Calculated properties

HfTaC₂ (R3̄m, No. 166); DFT-r2SCAN; V/N: 11.7 A^3/atom
KTe₃O₆F (R3̄, No. 148); r2SCAN+rVV10; V/N: 16.0 A^3/atom [measured: volume = 16.26 Å³/atom (diffraction)]
Sc3Sb2S (P-3m1); DFT-r2SCAN; V/N: 22.7 A^3/atom
Ag₂ZrTeO₆ (R3̄, No. 148); r2SCAN+rVV10; V/N: 12.2 A^3/atom
BaLa₂O₄ (Pnma, No. 62); DFT-HSE06; V/N: 17.9 A^3/atom
LaCo₂Ga₅ (Immm, No. 71); DFT-r2SCAN; V/N: 16.8 A^3/atom
Li₅ScCl₈ (Cmmm, No. 65); DFT-r2SCAN; V/N: 19.7 A^3/atom
TbCrB₄ (Pbam, No. 55); DFT-r2SCAN; V/N: 9.9 A^3/atom
TlSmS₂ (R3̄m, No. 166); r2SCAN+rVV10; V/N: 26.8 A^3/atom
Co₂MnSn (F4̄3m, No. 216); DFT-r2SCAN; V/N: 14.0 A^3/atom [measured: Co2MnSn (Fm-3m): volume = 13.57 Å³/atom (diffraction)]
Ba₂Ru₂O₇ (Ima2, No. 46); DFT-r2SCAN; V/N: 14.1 A^3/atom
Al₂SiSe (I4̄2d, No. 122); r2SCAN+rVV10; V/N: 23.3 A^3/atom
Ho₆Mn₂₃ (Fm3̄m, No. 225); DFT-r2SCAN; V/N: 17.6 A^3/atom [measured: volume = 16.20 Å³/atom (diffraction)]
ordered Sc₂Te₂.₅Se₀.₅ (C2/m, No. 12); DFT-r2SCAN; V/N: 29.1 A^3/atom
CaCu₂O₂ (I4₁/amd, No. 141); r2SCAN+rVV10; V/N: 12.8 A^3/atom
Ce₂Ru₂In (Cmmm, No. 65); DFT-r2SCAN; V/N: 22.2 A^3/atom
ThNbC₂ (R3̄m, No. 166); DFT-r2SCAN; V/N: 14.6 A^3/atom
Mn2AlCr3Se8 (R-3m); r2SCAN+rVV10; V/N: 21.4 A^3/atom
CaIr₂Si₂ (I4/mmm, No. 139), no spin; DFT-r2SCAN; V/N: 16.7 A^3/atom
KGa₃ (I4̄m2, No. 119); DFT-r2SCAN; V/N: 23.8 A^3/atom [measured: volume = 24.30 Å³/atom (diffraction)]
ZnNi4O6 (Cmcm); DFT-r2SCAN; V/N: 9.1 A^3/atom
Sc5SiTe5 (C2/m); r2SCAN+rVV10; V/N: 26.1 A^3/atom
Cu3Au-type Mn₃Ge; DFT-r2SCAN; V/N: 13.9 A^3/atom
Sr₄Nb₅O₁₅ (C2/m, No. 12); DFT-r2SCAN; V/N: 13.4 A^3/atom